First-principles data

compound, space group, system, functional, remark, result, measured
NiAs2O4, P42/mbc, -, DFT-PBEsol, -, cell length a 8.156 Å; c 5.660 Å; mass per unit volume 4.807 g/cm^3; mean nearest-neighbor separation 1.831 Å, "a = 8.24, c = 5.63 Å (PbPb2O4 type)"
Pb5 S4 Se2 Sn1, C2/m, "+3% uniaxial strain along [010], other dimensions held", DFT-PBE, -, calculated bandgap energy 0.25 eV, -
C1 Cd2 K4 S2, P4/mmm, at 1 GPa, DFT-PBE, -, density of states within about 0.2 eV of the Fermi energy 0.490 states/eV per atom, -
ordered GaTe0.5Se0.25S0.25, Cm, -, PBE+D3(BJ), -, frequency of the lowest Γ-point optical mode (negative values denote imaginary frequencies) 50.53 cm-1, -
Al2 C4 Ti3 V3, P3m1, -, DFT-PBE, -, atomic volume 11.9 Å^3/atom, -
CuAu-ordered GaAs0.5Sb0.5, P-4m2, on the lattice of In2AsSb, DFT-PBEsol, -, density of states within about 0.2 eV of the Fermi energy 0.426 states/eV per atom, -
In1 N1 P1 Sc1, P3m1, -, DFT-PBEsol, -, electron band mass 0.88 m0, -
platinum, Fm-3m, -, DFT-PBE, -, density of states within about 0.2 eV of the Fermi energy 1.878 states/eV per atom; Fermi velocity averaged over the Fermi surface 4.066 10⁵ m/s; Hill shear modulus 56.87 GPa; VRH Young's modulus 158.7 GPa; c11 312.9 GPa; c12 222.9 GPa, "shear modulus = 61 GPa (fcc, commercial purity), Young's modulus = 172 GPa (293 K), C11 = 346.7 GPa (cubic, single crystal), C12 = 251 GPa (cubic, single crystal, 298 K)"
CdSn5S6, Pm, +0.75% biaxial strain in the (010) plane, r²SCAN+rVV10, -, reciprocal of the direction-averaged inverse hole effective mass 0.357 m0; elastic strain energy 0.449 meV atom⁻¹; mean biaxial stress (tension positive) 0.404 GPa, -
lutetium orthoniobate, P-4m2, -, DFT-PBEsol, -, calculated lowest direct bandgap 1.985 eV, -
PbVO3, P4mm, -, DFT-PBEsol, -, magnetization M 0.20 μB/atom, -
Mo1 S4 V1, -, "free-standing 2D crystal, -1% uniaxial strain in its plane, at right angles to a shortest lattice vector", DFT (r2SCAN), -, density of states within about 0.2 eV of the Fermi energy 0.452 states/eV per atom; elastic strain energy 1.107 meV atom⁻¹; uniaxial stress (tension positive) -1.151 N/m, -
Pb3ZrSn2O9, Pmm2, -, DFT-PBEsol, doubtful, reciprocal of the direction-averaged inverse hole effective mass 0.749 m0, -
GaAlN2, R-3m, +2% biaxial strain in the (0001) plane, DFT-PBEsol, without LO-TO splitting, top zone-centre optical mode 655 cm-1, -
ordered Ga0.25Al0.75As, Amm2, +1.2% biaxial strain in the (100) plane, GFN1-xTB (tight binding), -, frequency of the lowest Γ-point optical mode (negative values denote imaginary frequencies) 42.40 cm-1, -
ordered NbS0.5Se1.5, -, "free-standing 2D crystal, on the lattice of Mo2SSe3", DFT-PBE, -, density of states within about 0.2 eV of the Fermi energy 0.915 states/eV per atom, -
Mo2ZrN3, P-3m1, -2% biaxial strain in the (0001) plane, PET-MAD-S 1.6 (machine-learned potential), -, atomic volume 10.3 Å^3/atom, -
Mg2 O3 Zn1, Pmmm, -, DFT-PBEsol, -, static ε_r 13.8, -
dipalladium silicide, Fm-3m, +1% biaxial strain in the (001) plane, BLYP, -, atomic volume 16.7 Å^3/atom, unstrained Pd2Si (P-62m): volume = 13.94 Å³/atom (diffraction)
Hf1 O4 Sn1, Cmmm, -, PET-OMat-S (machine-learned potential), -, atomic volume 12.7 Å^3/atom, -
ordered In0.5Al0.5As0.5Sb0.5, P3m1, -0.75% biaxial strain in the (10-10) plane, hybrid DFT (HSE06), -, calculated bandgap energy 0.69 eV, -
nickel(II) tungstate, P2/c, no spin, DFT-PBEsol, -, atomic volume 10.2 Å^3/atom, NiWO4 (P2/c): volume = 10.65 Å³/atom (diffraction)
ScGaN2, R-3m, +1% biaxial strain in the (0001) plane, DFT-PBE, without LO-TO splitting, top zone-centre optical mode 607 cm-1, -
In1 La2 O6 Ti1, P4/mmm, -, SevenNet-0 (machine-learned potential), -, ΔE_f -2.73 eV per atom, -
O3-type sodium cobalt oxide, -, at 20 GPa, DFT-PBE, without LO-TO splitting, top zone-centre optical mode 624 cm-1, "NaCoO2 (R-3m) at ambient pressure: highest zone-centre phonon = 586 cm⁻¹ (powder, Raman scattering)"
YB3O6, Ibam, -1.2% biaxial strain in the (100) plane, DFT (r2SCAN), -, cell length a 6.113 Å; lattice parameter b 8.227 Å; c 7.666 Å; mass per unit volume 3.744 g/cm^3; mean nearest-neighbor separation 1.465 Å; smallest first-neighbour distance of boron 1.330 Å, -
Co1 Cs1 S3 Tm1, Cmcm, -, DFT-PBE, -, ΔE_f -1.56 eV per atom, -
Ga2 O7 P1 Sc1, Cm, -, DFT (LDA), -, atomic volume 11.4 Å^3/atom, -
I1 In2 N1, P-6m2, -, DFT (LDA), -, ΔE_f 0.02 eV per atom, -
BaCaHf2O6, P4/mmm, -, HSE06@PBE, -, calculated bandgap energy 5.39 eV, -
Dy7Co4InGe12, P4/m, -, DFT-PBE, -, atomic volume 18.9 Å^3/atom, "volume = 18.66 Å³/atom (293 K, diffraction)"
Ni1 Ru2, P-3m1, -, DFT (LDA), -, ΔE_f 0.15 eV per atom, -